DFT results

crystal & space group & lab value & theory & remark & atomic volume [Å³/atom] \\
\hline
tetragonal BaC2 & I4/mmm & - & HSE06+D3 & - & 22.2 \\
CuHg(SeO$_3$)$_2$ & P2$_1$/c & volume 14.51 Å³/atom (293 K, diffraction) & BEEF-vdW & - & 16.4 \\
Ba3V4O13 & C2/c & volume 16.68 Å³/atom (diffraction) & B3LYP & it relaxed far from the starting structure & 17.8 \\
Pd$_2$ZrSn & Fm-3m & - & r2SCAN & - & 17.9 \\